DFT results

| Formula | Case | measured | Functional | Calculated band gap [eV] |
|---|---|---|---|---|
| A-type Gd2O3 (11-20) | 3.7 Å thick film | bulk Gd2O3 (Ia-3): band gap 5.4 eV (at an unstated temperature) | HSE06 hybrid DFT | 3.75 |